Computed values

| Formula | Symmetry | System | Theory | Volume [Å³ per atom] | experiment |
|---|---|---|---|---|---|
| ordered Cd0.75Zn0.25S | #6 | (001)-plane biaxial strain: -0.5% | PBEsol | 23 | - |
| 1T-HfSe2 | - | - | PBE+rVV10L | 25 | - |
| C15 Au2Bi | - | - | PET-OMAD-S (machine-learned potential) | 21 | volume 20.87 Å³/atom (diffraction) |
| Ca6MgTl | R-3m | +1.5% biaxial strain in the (0001) plane | SevenNet-l3i5 (machine-learned potential) | 35 | - |
| ordered Hf0.25Zr0.75N | #123 | (001)-plane biaxial strain: -1.2% | PBE | 12 | - |
| Ti2PtPdSi2 | #31 | (100)-plane biaxial strain: +2% | PET-OMAD-S (machine-learned potential) | 15 | - |
| VWO5 | #107 | - | MACE-MPA-0 (machine-learned potential) | 17 | - |
| FePt2Ni | P4/mmm | - | LDA | 13 | - |
| Au2CuAl | P-6m2 | at 4 GPa | PBEsol | 15 | - |
| RhIrAl2 | #123 | - | LDA | 13 | - |
| ordered Ge0.5Si2.5N4 | #6 | (001)-plane biaxial strain: -1.5% | GFN1-xTB (tight binding) | 11 | - |
| Ti2Si3C3Sn2 | #160 | - | r2SCAN | 16 | - |
| ordered In0.5Ga0.5S | #187 | uniaxial strain ∥ [0001]: +1.5% | PBE+D3 | 25 | - |
| ordered Ta1.5Nb1.5Zn2 | #38 | - | PBEsol | 16 | - |
| ordered In0.5Ga0.5P0.5Sb0.5 | #160 | - | r2SCAN | 27 | - |
| CuAlO2 | #166 | - | CHGNet 0.3.0 (machine-learned potential) | 9 | volume 10.04 Å³/atom (diffraction) |